- monoclinic potassium copper indium selenide (K2CuIn3Se6) [C2/c], based on the r²SCAN-rVV10 crystal structure: LC-ωPBE calculated least direct gap 6.44 eV
- sodalite-type Ca4Al6WO16 [I-43m]: DFT (LDA) lattice constant a 9.263 Å [expt.: a = 9.29 Å (diffraction)]
- WOF4 [P-1]: DFT (PBE) (remark: it relaxed far from the starting structure) volume 20.0 Å³ per atom [expt.: WOF4 (C2/m): volume = 14.86 Å³/atom (diffraction)]
- chalcopyrite CuFeS2: rev-vdW-DF2 (remark: the same as without the splitting, since it is a metal in rev-vdW-DF2) highest phonon at Γ with LO-TO splitting 370 cm⁻¹
- rock-salt LaS [Fm-3m]: BEEF-vdW lattice constant a 5.908 Å [expt.: a = 5.84 Å (rock-salt)]
- CsCl-type TlBr, based on the r²SCAN-rVV10 crystal structure: r2SCAN+rVV10 with independent particles and HSE06's gap, at long wavelengths refractive index 2.40, birefringence 0.000 [expt.: refractive index = 2.271 (high-frequency electronic limit, n infinity)]
- Tb4GaSbS9 [Aea2]: hybrid DFT (HSE06) volume 22.1 Å³ per atom [expt.: volume = 21.94 Å³/atom (293 K, diffraction)]
- rock-salt SrS [Fm-3m]: r2SCAN-L lattice constant a 6.018 Å [expt.: a = 6.02 Å]
- wurtzite-derived BeSiN2: PBE0 volume 8.3 Å³ per atom [expt.: volume = 8.36 Å³/atom (diffraction)]
- B2 TiCo [Pm-3m]: AM05 lattice constant a 2.931 Å [expt.: a = 2.996 Å (CsCl type (B2))]
- alpha-MoO3: DFT (PBE) (remark: it relaxed far from the starting structure; the highest polar mode's) TO phonon at Γ 1024 cm⁻¹
- wolframite-type MgMoO4: B3LYP static dielectric constant 15.4 [expt.: MgMoO4 (C2/m): static permittivity = 7 (polycrystal, microwave measurement)]
- monoclinic barium tin sulfide (BaSnS2) [P21/c]: SCAN lattice constant a 6.125 Å, lattice constant b 12.302 Å, lattice constant c 6.294 Å, cell angle β 96.34 degrees [expt.: a = 6.092, b = 12.162, c = 6.246 Å (monoclinic, P21/c setting, powder XRD, on the paper's own axes)]
- Ru2Ge3 [P-4c2]: PBE0 volume 15.0 Å³ per atom [expt.: volume = 14.76 Å³/atom (diffraction)]
- xenotime-type ScPO4: r2SCAN+D3 lattice constant a 6.566 Å, lattice constant c 5.785 Å [expt.: a = 6.574, c = 5.791 Å (diffraction)]
- cubic SrF2 [Fm-3m], at the r2SCAN geometry: QSGW calculated band gap 13.42 eV